| crystal | space group | system | theory | remark | result | expt. |
|---|---|---|---|---|---|---|
| Ni3YSi2 | No. 12 | - | r2SCAN | - | median-to-maximum ratio of the plasma frequencies along the three principal axes 0.90; flat-surface absorptance averaged over the solar spectrum 44 %; T_vis (daylight, 10 nm thick film) 30 %; LSPR quality factor −ε′/ε″ (λ = 633 nm) 0.14; optical reflectance for 633 nm light 56 %; 633 nm reflectivity contrast between light polarizations 3 points | - |
| Bi5Sn2Ba4 | No. 10 | - | r2SCAN+rVV10, from the optical spectrum | - | ωp,intra 3.52 eV | - |
| Nd3CuSiS7 | P63 | - | BSE on r2SCAN | - | linear dichroism in S K-edge XAS 0.04 Mb; energy of the first S K-edge peak below the conduction band minimum (BSE) -2.0 eV | - |
| TlBrF | No. 6 | - | AMSET without the carriers' screening of phonons (r2SCAN's bands fitted to HSE06's, with spin-orbit coupling) | - | relative contribution of polar optical phonons to hole scattering in the pure crystal at 900 K 94 %; p-type power factor anisotropy at 900 K (AMSET, best-axis peak over worst-axis value at the same doping) 9.1; peak thermoelectric power factor (PF) for holes along the most favorable axis calculated with AMSET at 900 K 2.1 μW/(cm K²); p-type conductivity at p = 10¹⁹ cm⁻³ and 900 K (AMSET) 1 S/cm; hole mobility at p = 10¹⁹ cm⁻³ and 900 K (AMSET) 1 cm²/(V s) | - |
| Tm4GaS2 | Cmcm | - | r2SCAN | - | ΔEf -1.51 eV per atom | - |
| β-NaFeO2-type zinc germanium dinitride | - | - | r2SCAN | - | computed EP at the smallest direct gap 3.15 eV | - |
| potassium metaarsenate | No. 19 | - | at 0 K, r2SCAN | - | maximum rij^S 0.71 pm/V; max. n³r^S/ε (ε parallel to the field) 0.35 pm/V; clamped (n³r)_max 2.7 pm/V | - |
| BaPbCl2F2 | P4mm | - | r2SCAN+rVV10 | - | ΔEf -2.89 eV per atom | - |
| SrLaMgTaO6 | P21 | - | HSE06 | - | computed VBM–CBM gap 5.94 eV | - |
| mercury(II) sulfate | No. 31 | - | r2SCANh | - | computed VBM–CBM gap 2.94 eV | band gap 4.13 eV (298 K, UV-Vis-NIR transmittance) |
| MoYN3 | No. 33 | - | DD-r2SCANH with spin-orbit coupling | - | DD-r2SCANH minimum direct gap minus fundamental gap 0.09 eV | - |
| MoLaN3 | No. 15 | - | r2SCAN | - | mean atomic volume 16.3 Å3/atom | - |
| GaMgAgTe3 | No. 20 | temperature: 300, mass of: Ag, mass: 63.5 | Boltzmann equation in r2SCAN+rVV10, with Ag's mass set to 63.5 | - | off-diagonal share of the phonon thermal conductivity at 300 K from r2SCAN Boltzmann transport with one atomic species assigned a different mass 3.96 %; 4-phonon to total scattering rate ratio τ_4ph⁻¹/τ_tot⁻¹ for heat-carrying modes with one element's mass rescaled (phonon BTE, r2SCAN, 300 K) 22.2 %; phonon mean free path at 50% cumulative lattice thermal conductivity at 300 K (BTE, r2SCAN, one element's mass changed) 91.8 nm; κph,a (300 K, r2SCAN BTE, modified mass for one atomic species) 2.53 W/(m K); κL along b at 300 K (r2SCAN, phonon BTE, modified mass for one element) 2.09 W/(m K); phonon thermal conductivity in the c direction at 300 K from the BTE with r2SCAN force constants and one element assigned a different mass 2.83 W/(m K) | - |
| AlZnAsSe | No. 9 | - | r2SCAN+rVV10 | - | mean atomic volume 22.6 Å3/atom | - |
| nickel orthogermanate | No. 62 | - | Boltzmann equation in the hybrid HSE06 | without scattering by spins | ratio of maximum to minimum directional lattice thermal conductivity at 300 K from the Boltzmann transport equation with HSE06 1.74; min. principal κL (300 K, BTE, HSE06) 7.09 W/(m K); average lattice thermal conductivity at 300 K (HSE06) 9.83 W/(m K) | - |
| lithium triniobate | No. 14 | - | r2SCAN | - | optical dielectric constant calculated with r2SCAN 5.16 | - |